NaH3N3C3O3Cl in R3m, -1.5% biaxial strain in the (0001) plane by r2SCAN+D4 (remark: without LO-TO splitting) -> maximum zone-center phonon frequency (no LO-TO splitting) 3283 1/cm
TiWPtAl₃ in Amm2 by DFT-r2SCAN -> lowest zone-centre optic mode frequency (negative when imaginary) 113.5 1/cm
Mg2Nb2Ti in I4/mmm, on the lattice of Mg2Hf2Ti by DFT-HSE06 (remark: without LO-TO splitting) -> maximum zone-center phonon frequency (no LO-TO splitting) 263 1/cm
AlGaSi₂O₆ in P31m by DFT-r2SCAN -> crystal density 3.640 g/cc, average nearest-neighbor distance 1.792 angstrom, lattice parameter a 4.632 angstrom, cell length c 6.111 angstrom, mean bond length at the Ga site for 3-fold coordination 1.949 angstrom, mean bond length at the Al site for 3-fold coordination 1.806 angstrom
RbSnInBr₅Cl in P1 by DFT-PBEsol (remark: doubtful) -> hole conductivity effective mass (directional harmonic mean) 4.635 m_0
ordered Ba₀.₅Ca₀.₅O in P6₃/mmc by DFT (LDA) -> B0 108 GPa
PdPt2TeS4Se in P1 by rev-vdW-DF2 (remark: doubtful: it includes the strain energy of another functional's geometry) -> E_f -0.38 eV atom⁻¹
In₄NAs₃ in R3m, (0001) in-plane biaxial strain of -2.4% by DFT-r2SCAN -> density of electronic states g(E) within roughly 0.2 eV on either side of the Fermi level 0.093 states/eV per atom, E_strain 11.42 meV per atom, mean in-plane stress (negative in compression) -3.130 GPa
Mg4ZnGa in I422 by DFT-HSE06 -> density of electronic states g(E) within roughly 0.2 eV on either side of the Fermi level 0.330 states/eV per atom
MgCd3HgO5 in P1 by DFT-r2SCAN -> crystal density 6.871 g/cc, average nearest-neighbor distance 2.086 angstrom, lattice parameter a 5.017 angstrom, lattice parameter b 6.076 angstrom, cell length c 6.122 angstrom, mean bond length at the Cd site for 4-fold coordination 2.196 angstrom
ZrMo2AlN4 in P3m1 by MS1 (remark: doubtful: it includes the strain energy of another functional's geometry) -> E_f -0.58 eV atom⁻¹
Ba₂Sb₂O₅ in P2₁/c by DFT-HSE06 -> calculated electronic band gap 2.81 eV
ordered In₀.₅Al₀.₅P in P3m1, 4 GPa by PET-OMat-S+D3(BJ) (machine-learned potential) (remark: without LO-TO splitting) -> maximum zone-center phonon frequency (no LO-TO splitting) 445 1/cm
BaIn2O4 in P21/m by DFT-HSE06 (remark: doubtful) -> hole conductivity effective mass (directional harmonic mean) 1.432 m_0
LiGaO₂ in I-42d by DFT-r2SCAN -> volume per atom 10.8 Å3/atom; vs expt.: LiGaO2 (Pna21): volume 10.75 Å³/atom (diffraction)
InAl₃As₂Sb₂ in R3m, fixed InAl₃P₂Sb₂ cell by DFT-r2SCAN (remark: without LO-TO splitting) -> maximum zone-center phonon frequency (no LO-TO splitting) 383 1/cm